First-principles data

1. Re1 Se4 Ti1 (P$\bar{6}$m2): PBE+D3(BJ) volume per atom 20.2 A^3/atom
2. Ba2 Nb1 O6 Ru1 (P4/mmm), +2% [110] uniaxial strain: HSE03 total magnetic moment per atom 0.11 μB per atom
3. In3GaN4 (Amm2): PET-OMat-S (machine-learned potential) bulk modulus B 126 GPa
4. O5 Sn1 W1 (Pm): DFT (PBEsol) lowest zone-center optical phonon frequency (negative if imaginary) -102.5 cm^-1
5. zinc-blende SiGe (F-43m), +2.4% biaxial strain in the (110) plane: Tersoff (force field) ΔE vs. the undeformed cell 13.87 meV atom⁻¹, mean biaxial stress (tension positive) 4.188 GPa
6. hexagonal V$_{2}$N, -0.5% [11$\bar{2}$0] uniaxial strain: PET-OMAD-S (machine-learned potential) ΔE vs. the undeformed cell 0.274 meV atom⁻¹, σ$_{uniaxial}$ (tensile > 0) -1.646 GPa
7. TaInS2 (P-6m2), +1.5% uniaxial strain along [1-100]: DFT (PBEsol) unit-cell parameter a 3.308 Å, c lattice constant 8.693 Å, mass density 7.322 g/cm^3, mean nearest-neighbour distance 2.537 Å, smallest first-neighbour distance of indium 2.793 Å, longest In bond length in the first coordination shell 2.793 Å
8. ordered Mg$_{0.5}$Zn$_{0.5}$O (P$\bar{1}$): DFT-LDA volume per atom 9.2 A^3/atom
9. Cd1 S3 Zn2 (P3m1): HSE06@PBE theoretical band gap E$_{g}$ 2.51 eV
10. Mo1 Se1 Te1, atomically thin sheet: DFT (PBE) (remark: doubtful) conduction band minimum below the vacuum level 3.50 eV
11. Se1 Te1 W1, atomically thin sheet, biaxial in-plane strain ε = +1.5%: Stillinger-Weber (force field) lowest zone-center optical phonon frequency (negative if imaginary) 95.78 cm^-1
12. zinc-blende InSb (F-43m): r2SCAN+D3(BJ) volume per atom 34.7 A^3/atom; vs expt.: volume 34.12 Å³/atom (diffraction)